U2Cu4Sb5 [I4/mmm]
functional: PBEsol+D3(BJ)
formation energy: -0.09 eV/atom

Fe4Sb5O13 [P-1]
functional: PBEsol
remark: not the ground state
formation energy: -1.20 eV/atom

tetragonal YLuIn2Al4 [P4/mmm, tetragonal]
functional: OFR2
formation energy: -0.41 eV/atom

hexagonal Fe6CSi2 [P-62m, hexagonal], spins ferromagnetic
functional: r²SCAN+rVV10
remark: doubtful: it includes the strain energy of another functional's geometry
formation energy: -0.13 eV/atom

monoclinic ScNbO4 [C2/c, monoclinic]
functional: r2SCAN
formation energy: -3.38 eV/atom

tetragonal CaH2 [P4_2/mnm, tetragonal]
functional: LDA
formation energy: -0.56 eV/atom
experimental value: CaH2 (Pnma): formation enthalpy -181 kJ/mol

monoclinic Pt2AlSi [P2_1/m, monoclinic]
functional: LDA
remark: doubtful: it includes the strain energy of another functional's geometry
formation energy: -0.84 eV/atom

PbRuO3 [P21/m]
functional: MACE-MPA-0 (machine-learned potential)
remark: doubtful: it relaxed to a cell whose proportions differ from the given one's by over 8%
formation energy: -1.07 eV/atom

orthorhombic Zr2ScRh3 [Immm, orthorhombic]
functional: OFR2
remark: doubtful: it includes the strain energy of another functional's geometry
formation energy: -0.84 eV/atom

rhombohedral Ga3Se3S [R-3m, rhombohedral]
functional: r2SCAN
formation energy: -0.53 eV/atom

orthorhombic Hg3TeSe2 [Cmc2_1, orthorhombic]
functional: SCAN
remark: doubtful: it includes the strain energy of another functional's geometry
formation energy: -0.17 eV/atom

cubic ZrRuOsAl [F-43m, cubic]
functional: r2SCAN
formation energy: -0.64 eV/atom

trigonal Ba3Fe2PbO9 [P-3m1, trigonal]
functional: PBEsol
formation energy: -1.94 eV/atom

rhombohedral Ga2CO [R-3m, rhombohedral]
functional: MACE-MPA-0 (machine-learned potential)
formation energy: -0.37 eV/atom

trigonal Fe3Co4Sn2 [P-3m1, trigonal]
functional: LDA
remark: doubtful: it includes the strain energy of another functional's geometry
formation energy: 0.04 eV/atom

Ti3Re4Si [Pmmm]
functional: HSE06
remark: doubtful: it includes the strain energy of another functional's geometry
formation energy: -0.46 eV/atom

tetragonal Nb5Te2 [I4/mmm, tetragonal]
functional: PET-OMAD-S (machine-learned potential)
remark: doubtful: it includes the strain energy of another functional's geometry
formation energy: -0.25 eV/atom

trigonal W2Ir3Ru3 [P-3m1, trigonal]
functional: SCAN
remark: doubtful: it includes the strain energy of another functional's geometry
formation energy: -0.31 eV/atom

Sc4AgCu2Zn [R-3m]
functional: r2SCAN
formation energy: -0.31 eV/atom

orthorhombic Sr4Pt3P [Pmm2, orthorhombic]
functional: rMS-RPBEl
formation energy: -0.78 eV/atom

hexagonal MoVS2Se2 [P-6m2, hexagonal]
functional: optB88-vdW
remark: doubtful: it includes the strain energy of another functional's geometry
formation energy: -0.88 eV/atom

cubic Pt2Si [Fm-3m, cubic]
functional: RPA@r²SCAN
remark: doubtful: it includes the strain energy of another functional's geometry
formation energy: -0.64 eV/atom
experimental value: Pt2Si (I4/mmm): formation enthalpy -213 kJ/mol, or -0.737 eV/atom (298 K)

CsCl-type IrAl
functional: r2SCAN
formation energy: -1.04 eV/atom
experimental value: formation enthalpy -185.5 kJ/mol (powder, direct synthesis calorimetry)

monoclinic NbPtS2Se2 [Pm, monoclinic]
functional: OFR2
remark: doubtful: it includes the strain energy of another functional's geometry
formation energy: -0.65 eV/atom

D022 VPd3 [I4/mmm]
functional: PBEsol
remark: not the ground state
formation energy: -0.27 eV/atom

trigonal Ir7Fe2 [P-31m, trigonal]
functional: HSE06
remark: not the ground state; doubtful
formation energy: -0.10 eV/atom

orthorhombic Ga3AlNSb3 [Pmm2, orthorhombic]
functional: r²SCAN+rVV10
remark: doubtful: it includes the strain energy of another functional's geometry
formation energy: -0.07 eV/atom

C10H8 [P21/c]
functional: LDA
remark: doubtful: it includes the strain energy of another functional's geometry
formation energy: -0.01 eV/atom
experimental value: formation enthalpy 78.53 kJ/mol (298.15 K, combustion calorimetry)

cubic Hg2CaGe [Fm-3m, cubic]
functional: vdW-DF-C09
formation energy: -0.47 eV/atom

tetragonal Mo3V2 [P4/mmm, tetragonal]
functional: BEEF-vdW
remark: doubtful: it includes the strain energy of another functional's geometry
formation energy: -0.09 eV/atom

trigonal SnZnTe2 [P3m1, trigonal]
functional: PBEsol+D3
formation energy: -0.08 eV/atom

BaErP2O8 [P-3m1]
functional: r2SCAN
formation energy: -2.99 eV/atom